Computed values

Crystal; Space group; experiment; Theory; Formation energy [eV atom⁻¹]
geversite (PtSb2); -; formation enthalpy = -161 kJ/mol (at 298 K, by direct synthesis calorimetry); r2SCAN+rVV10; -0.53
CoRa4O6; R-3c; -; r2SCAN+rVV10; -2.25
MoTi5; P-1; -; r²SCAN; -0.01
Sr3Ge2O7; I4/mmm; -; r²SCAN; -2.58
GaSc6Si2; P-62m; -; r²SCAN; -0.63
AlGaInSb3; Imm2; -; r2SCAN+rVV10; -0.20
V2Sb; I4/mmm; -; GGA-PBEsol; -0.14
BiPdCa; Pnma; -; r2SCAN+rVV10; -0.82
Zn4Se3S; P-43m; -; r2SCAN+rVV10; -0.86
Pb3Se2O6I2; C2/c; -; r²SCAN; -1.04
Ga11ZnCo4; P2/m; -; r²SCAN; -0.19
Al4Ga11LuP16; I-42m; -; r2SCANh; -0.62
Ni11Ge2Se4; P-4m2; -; r2SCAN+rVV10; -0.27
Mn21O40; P1; -; r2SCAN+U; -1.79
ε-VO(PO4); Cc; VO(PO4) (phase not stated): formation enthalpy = -1658.5 kJ/mol, or -2.4556 eV/atom (298 K); r²SCAN; -2.44
GaZn2CuTe4; I-4; -; r²SCAN; -0.45
Mg2ZnSe2S; P21; -; r2SCAN+rVV10; -1.29
LuTiO3Br; C2/m; -; HSE06; -3.12
half-Heusler FeNbSb; -; -; r2SCAN+rVV10; -0.26
Pt2Ni5; Cmmm; -; r²SCAN; -0.09
MgZn2-type Ru2Zr; -; -; r²SCAN; -0.40
Sc3AgNa2Se6; P-31m; -; r2SCAN+rVV10; -1.64
Cu7NaP16; P1; -; r²SCAN; -0.16
CaPb7; Fm-3m; -; r²SCAN; -0.18
orthorhombic BeSiN2; Pna21; -; SCAN; -1.42
RuMo5Nb6; Immm; -; r²SCAN; -0.19
Pd6TaLi; P4/mmm; -; r²SCAN; -0.42
Ti2SrO5; Pnma; -; HSE06; -3.25
CoV2; I4/mmm; -; r²SCAN; -0.08
Al2Ag4Y; I4/mmm; -; r²SCAN; -0.25
LaCa4Te5; I4/mmm; -; r2SCAN+rVV10; -1.89
Ca8CrNb7O32; P1; -; r²SCAN; -2.79